Ni4PtPdFe2B4 [Amm2, orthorhombic]
functional: PBEsol
magnetization M: 0.3 μB/atom

Nb3TiS8 [R3m, rhombohedral]
functional: HSE06+D3(BJ)
magnetization M: 0.3 μB/atom

CoMo [Pm-3m]
functional: HSE12s
remark: not the ground state
magnetization M: 1.2 μB/atom

CoAu2CuSn2 [Immm], +1.5% uniaxial strain along [100], other dimensions held
functional: AM05
remark: not the ground state
magnetization M: 0.1 μB/atom

MnAu5 [Cmmm]
functional: HSE06
magnetization M: 0.8 μB/atom

WReSe2Te2 [P3m1, trigonal]
functional: LDA
magnetization M: 0.0 μB/atom

In2CoAgAu2 [P-4m2, tetragonal]
functional: r2SCAN+rVV10
remark: not the ground state
magnetization M: 0.3 μB/atom

Sn2ZnNiO6 [R3, rhombohedral]
functional: AM05
magnetization M: 0.2 μB/atom

Al4Fe5Si [P4/mmm, tetragonal], +3% (110) biaxial strain
functional: HSE06
remark: doubtful: the cell isn't fully relaxed
magnetization M: 0.8 μB/atom

ReTiMo2Te8 [Pmm2]
functional: r2SCAN+rVV10
magnetization M: 0.1 μB/atom

In2FeSi [P6_3/mmc, hexagonal]
functional: PBEsol+SOC
magnetization M: 0.2 μB/atom

Fe2Pb2OS2F2 [I4/mmm, tetragonal], under 4 GPa
functional: LDA
magnetization M: 0.9 μB/atom

CoMg [Pm-3m]
functional: HSE06
magnetization M: 0.9 μB/atom

PdNi2 [Fmmm]
functional: r2SCAN
magnetization M: 0.6 μB/atom

Al4Ru3Fe [P4/mmm, tetragonal], keeping the FeNi3Al4 lattice
functional: HSE06
magnetization M: 0.3 μB/atom

FeBiB2O6 [R-3, rhombohedral], keeping the YFeB2O6 lattice
functional: r2SCAN+rVV10
magnetization M: 0.5 μB/atom

VCsS2 [C2/c, monoclinic], uniaxial strain ∥ [010]: -1%
functional: PBEsol
magnetization M: 0.1 μB/atom

CuCaF6 [R-3, rhombohedral], -1.6% (0001) biaxial strain
functional: WC
magnetization M: 0.1 μB/atom

VZr2Se2S4 [C2/m]
functional: HSE12s
magnetization M: 0.1 μB/atom

VSrO2 [C2/m, monoclinic]
functional: PBEsol+U
magnetization M: 0.0 μB/atom

SrMn2NAs [Cmcm]
functional: PBEsol
magnetization M: 0.0 μB/atom

VPdPt2 [P4/mmm]
functional: rev-vdW-DF2
magnetization M: 0.3 μB/atom

L12 Fe3Ge
functional: LDA
magnetization M: 1.5 μB/atom
experimental value: saturation moment per atom 1.65 μB (cubic L1_2 (ε1), 0 K)

Heusler Co2FeGe [Fm-3m, cubic]
functional: MS0
magnetization M: 1.5 μB/atom
experimental value: saturation moment per atom 1.385 μB (full-Heusler)

antiperovskite tetramanganese nitride [Pm-3m, cubic]
functional: HSE03
magnetization M: 3.1 μB/atom
experimental value: saturation moment per atom 0.2 μB (0 K)

CuSrBr4 [I4/mcm, tetragonal]
functional: r2SCAN
magnetization M: 0.2 μB/atom

CuSiSO2 [Pmc2_1, orthorhombic]
functional: HSE06+D3(BJ)
magnetization M: 0.2 μB/atom

FeCo2PdN [P4/mmm]
functional: LDA
magnetization M: 1.2 μB/atom

TiSc2Te4 [Cmmm, orthorhombic]
functional: HSE12
magnetization M: 0.3 μB/atom

AlMnF5 [Immm, orthorhombic], +1.6% (100) biaxial strain
functional: DD-r2SCANH
magnetization M: 0.7 μB/atom

Mn2Y2CSi2 [C2/m, monoclinic], under 1.5 GPa
functional: optB88-vdW
magnetization M: 0.3 μB/atom

inverse Heusler Mn2NiGa [F-43m]
functional: r2SCAN
magnetization M: 2.2 μB/atom